Ti2NbGa [Fm-3m, #225] by DFT (LDA) => energy of formation -0.3 eV per atom
AlSiS [R-3m, #166], P = 4 GPa by PBE0 => computed smallest direct gap 3.162 eV
YAuIn5 [P4/mmm, #123] by PET-OMAD-S (machine-learned potential) => lowest optical phonon at the zone centre (negative if imaginary) 51.77 cm⁻¹
NiCo2Al3 [P4/mmm] by HSE12s => computed band gap 0.0 eV
SrCdOTe [P6_3mc, #186], in the SrZnOTe lattice by HISS => computed band gap 2.7 eV
TiV2Ru [F-43m, #216], P = 9 GPa by DFT-PBEsol => volume 13 Å³ per atom
Sr3AlO [Pm-3m, #221] by DFT-PBEsol => Drude plasma energy (mean over directions) 2.744 eV, resistivity times mean free path, ρλ (mean over directions) 21.28 10⁻¹⁶ Ω m², Poisson's ratio (Hill average) 0.306, longitudinal speed of sound in a polycrystal 4.244 km/s, transverse speed of sound in a polycrystal 2.244 km/s, elastic Debye temperature 250.0 K
TiGe3C4 [P3m1, #156], in the TiSi3C4 lattice by DFT (LDA) => computed band gap 0.7 eV
Si [Ia-3], -1% biaxial strain in the (111) plane by HSEsol => volume 18 Å³ per atom [measured: unstrained Si (Ia-3): volume = 18.26 Å³/atom (diffraction)]
Pb5ZnSe6 [C2/m] by DFT-r2SCAN => volume 28 Å³ per atom
Ga5Al2P4As3 [R3m, #160] by rev-vdW-DF2 => computed band gap 1.1 eV
Y2AuPd [Fm-3m, #225] by LDA+SOC (remark: doubtful: it includes the strain energy of another functional's geometry) => energy of formation -0.9 eV per atom
γ''-NbNi3, +1% uniaxial deformation along [110], cell otherwise fixed by DFT-r2SCAN (remark: without LO-TO splitting) => top optical phonon 243 cm⁻¹
Ga3AlP4 [P-4m2] by GFN1-xTB (tight binding) => volume 22 Å³ per atom
Sc4SnN2S [P-6m2, #187] by DFT-r2SCAN => energy of formation -1.8 eV per atom
hafnium titanate (HfTiO4) [C2/m, #12] by HSE06+BSE => binding energy of the lowest direct exciton 0.649 eV, energy of the lowest bright exciton 3.982 eV, refractive index at 589 nm with excitons 2.299 [measured: HfTiO4 (orthorhombic, Pbcn): refractive index = 2.2 (film, at 550 nm, annealed, XPS Hf:Ti 0.38:0.62)]
ZrAgZn [P-6m2, #187] by OFR2 => density of states within about 0.4 eV of the Fermi level 0.550 states/eV per atom
Ba2Zn2BiSbF2 [P4mm, #99] by r2SCAN+SOC (remark: doubtful: the gap is so narrow that the bands may be crossed or inverted) => computed smallest direct gap 0.067 eV
Sc2Co2RuIr [C2/m, #12] by MACE-MPA-0 (machine-learned potential) => energy of formation -0.5 eV per atom
Cs2Sb2SeTe3 [P1] by DFT-PBEsol (remark: without LO-TO splitting) => top optical phonon 217 cm⁻¹
AgNiP [I4/mmm] by DFT-PBEsol => volume 14 Å³ per atom
Sr2Zn4AlGaGe2 [Amm2] by PET-OMat-S (machine-learned potential) => volume 21 Å³ per atom
Ge3Si2C [I-4m2], +1% biaxial strain in the (001) plane by DFT-PBEsol => computed band gap 0.0 eV
Ba2MgS2Br2 [I4/mmm, #139], -1% equibiaxial strain in (100) by DFT-PBEsol => lowest optical phonon at the zone centre (negative if imaginary) 48.35 cm⁻¹, mean electronic relative permittivity 4.493, long-wavelength refractive index (mean over directions) 2.120